First-principles data

GaAlBAs3 (P3m1, No. 156) by PBEsol (remark: doubtful) => c-axis phonon thermal conductivity κ_ph at room temperature 19.78 W/m·K
B11 ZrAg (P4/nmm), at 3 GPa by optB88-vdW => cell volume per atom 19.7 A^3/atom [observed: ZrAg (P4/nmm) at ambient pressure: volume = 19.85 Å³/atom (diffraction)]
rock-salt MgS (Fm-3m) by PBEsol => calculated band-gap energy 2.73 eV
ScCu2 (I4/mmm, No. 139) by PBE => DOS within ~0.2 eV of E_F 0.398 states/eV per atom, mean carrier speed at the Fermi energy 4.954 10⁵ m/s
TiMo (Pm-3m, No. 221) by PBE => DOS within ~0.2 eV of E_F 1.776 states/eV per atom, mean carrier speed at the Fermi energy 4.092 10⁵ m/s
Mg4SnSi (P4/mmm, No. 123) by PBEsol => shear modulus (VRH average) 33.79 GPa, E_VRH 82.63 GPa, highest Gamma-point phonon wavenumber of the calculated cell 311.6 1/cm, formation energy referenced to the Fm-3m phases of Mg2Si and Mg2Sn 17.51 meV per atom, polycrystalline Poisson's ratio ν (Hill average) 0.223, polycrystalline longitudinal elastic wave velocity v_l 5.707 km/s
YAuGe (P6_3mc, No. 186) by PBE => heat of formation -0.85 eV/atom
AlBP2 (P3m1) by PBE => electron band mass 0.28 m_e
VTaN2 (Imm2) by PBEsol => shear modulus (VRH average) 253.7 GPa, E_VRH 614.9 GPa, polycrystalline Poisson's ratio ν (Hill average) 0.212, polycrystalline longitudinal elastic wave velocity v_l 7.848 km/s, v_t (polycrystal) 4.746 km/s, Θ_D (elastic) 735.5 K
NiSi3P4 (I-42m, No. 121) by PBEsol => lowest ω_opt(Γ) (< 0 if imaginary) 129.6 1/cm, Tr(κ_L)/3 at room temperature 35.95 W/m·K, lattice contribution to the thermal conductivity normal to the c axis at room temperature 37.05 W/m·K, c-axis phonon thermal conductivity κ_ph at room temperature 33.73 W/m·K, isotopically pure lattice thermal conductivity κ_pure at room temperature, averaged over x, y and z 37.18 W/m·K [observed: thermal conductivity = 10 W/(m K) (polycrystal, 300 K, PPMS thermal transport option)]
zinc blende beryllium selenide (F-43m, No. 216) by GW (G0W0@PBE) => calculated smallest direct gap 5.812 eV [observed: smallest direct gap = 5.5 eV (zincblende, direct gap at zone centre)]
WMo3 (P4/mmm) by PBEsol => mean carrier speed at the Fermi energy 4.882 10⁵ m/s, Drude ħω_p (rms average over x, y and z) 7.957 eV, basal-plane Drude plasma energy ħω_p 8.062 eV, ω_p ∥ c 7.744 eV, orientation-averaged ρλ product 6.724 10⁻¹⁶ Ω m², ρλ figure of merit for basal-plane transport 6.578 10⁻¹⁶ Ω m²
RbKMg2F6 (Fm-3m, No. 225) by r2SCAN (remark: doubtful: it includes the strain energy of another functional's geometry) => heat of formation -3.55 eV/atom
CrB-type CaSi (Cmcm), at 8 GPa by PBEsol => DOS within ~0.2 eV of E_F 0.453 states/eV per atom, Drude ħω_p (rms average over x, y and z) 3.150 eV, orientation-averaged ρλ product 21.82 10⁻¹⁶ Ω m²
rutile ruthenia, +3% biaxial strain in (001), no Poisson relaxation by PBEsol => average distance from each atom to its closest neighbor 1.986 Å, minimum first-shell distance around Ru 1.986 Å, distance from Ru to its farthest first-shell neighbor 1.999 Å
Pd2GeSi (P4/mmm, No. 123) by r2SCAN => DOS within ~0.2 eV of E_F 0.421 states/eV per atom, mean carrier speed at the Fermi energy 7.300 10⁵ m/s, single-crystal elastic constant C11 176.9 GPa, single-crystal elastic constant C12 105.7 GPa, single-crystal elastic constant C13 102.2 GPa, single-crystal elastic constant C33 116.1 GPa
Mg8SiGe3 (Pm-3m, No. 221) by PET-OMAD-S (machine-learned potential) => v_t (polycrystal) 3.607 km/s, Θ_D (elastic) 427.5 K
stishovite (SiO2) (P42/mnm), at 7.5 GPa by PET-MAD-S 1.6 (machine-learned potential) => cell volume per atom 7.6 A^3/atom [observed: SiO2 (P42/mnm) at ambient pressure: volume = 7.77 Å³/atom (diffraction)]
K2NiF4-type caesium tetrachlorocadmate by WC => directionally averaged hole effective mass (harmonic mean) 0.779 m_e
Ba2CuO2Cl (R-3m, No. 166) by PET-OMAD-S (machine-learned potential) => single-crystal elastic constant C44 11.52 GPa, polycrystalline Poisson's ratio ν (Hill average) 0.360, polycrystalline longitudinal elastic wave velocity v_l 3.670 km/s, v_t (polycrystal) 1.716 km/s, Θ_D (elastic) 198.1 K
body-centered cubic elemental rubidium, (001) in-plane biaxial strain of +1.6% by PBE+SOC => DOS within ~0.2 eV of E_F 0.754 states/eV per atom, mean carrier speed at the Fermi energy 8.173 10⁵ m/s, Drude ħω_p (rms average over x, y and z) 4.330 eV, basal-plane Drude plasma energy ħω_p 4.322 eV, ω_p ∥ c 4.344 eV, orientation-averaged ρλ product 22.47 10⁻¹⁶ Ω m² [observed: unstrained Rb (Im-3m): plasma energy = 3.65 eV (from optical plasma edge, core polarisation neglected)]
full-Heusler LiIrGa2 by LDA => bulk modulus K 150 GPa
ZrNbSi (P3m1, No. 156) by r2SCAN => lowest ω_opt(Γ) (< 0 if imaginary) 166.6 1/cm, ab-plane electron-phonon resistivity at room temperature 19.89 μΩ cm, phonon-limited electrical resistivity ρ_c at room temperature 44.12 μΩ cm, λ_ep 0.403, electronic mean free path at room temperature 5.443 nm
B2NP (P-4m2, No. 115), +1% [001] uniaxial strain by HSE06@PBE => calculated smallest direct gap 1.409 eV
MgLu (R-3m) by LDA => cell volume per atom 23.6 A^3/atom [observed: MgLu (Pm-3m): volume = 25.33 Å³/atom (diffraction)]
Ca3NSb (Pm-3m) by PBEsol => electron band mass 0.13 m_e
defect chalcopyrite HgAl2Se4 (I-4, No. 82) by PBEsol+D3 => cell volume per atom 24.9 A^3/atom [observed: volume = 24.99 Å³/atom (diffraction)]
ZrSiC2 (R3m) by r2SCAN => electron band mass 0.51 m_e
Y3Mg2Tl (P-3m1, No. 164) by WC => cell volume per atom 26.3 A^3/atom
AuAg (P4/mmm, No. 123) by PET-OMAD-S (machine-learned potential) => bulk modulus K 135 GPa
GeSiC2 (P-4m2, No. 115), +1% [001] uniaxial strain by mBJ+SOC => directionally averaged hole effective mass (harmonic mean) 0.440 m_e
CaMg2N2 (calcium magnesium nitride) (P-3m1, No. 164) by r2SCAN => cell volume per atom 13.1 A^3/atom